DFT results

orthorhombic strontium stannate in Pnma, orthorhombic / an optimally tuned hybrid with spin-orbit coupling / calculated band gap 4.3 eV [lab value: optical gap = 4.06 eV (perovskite)]
Cu6Li3Cl5 in P4/mmm, tetragonal / optB86b-vdW / net spin moment 0.0 Bohr magnetons per atom
Au2PtNiBa4 in Pmm2, orthorhombic / r2SCAN with the coupling to phonons / electronic specific heat coefficient γ calculated with r2SCAN 16.49 mJ/(mol K²)
Li2CdGeO4 in I-42m / r²SCAN / largest principal effective mass of holes 6.09 mₑ / splitting between the top two valence bands at the VBM 0.71 eV / minimum interband spacing to the next-higher band over near-edge electron states 3.84 eV / smallest energy separation to the next band among states near the valence band maximum 0.47 eV
KF3 in R-3m, rhombohedral / r2SCAN+rVV10 / static dielectric constant ε0 7
YAgSe2 in P-3m1 / r2SCAN+rVV10 / static dielectric constant ε0 20
RbIO3 (rubidium iodate) in Cmc21, orthorhombic / r²SCAN / density ρ 4.62 g/cm3 / E_hull (compound itself excluded from the hull) -114 meV/atom / crystal binding energy relative to isolated atoms 3.11 eV atom⁻¹ [lab value: RbIO3 (R3m): density = 4.56 g/cm³]
monoclinic lithium metaborate / PBE0 / electronic band gap at the PBE0 level 8.21 eV [lab value: optical gap = 7.56 eV (vacuum-UV transmission cutoff)]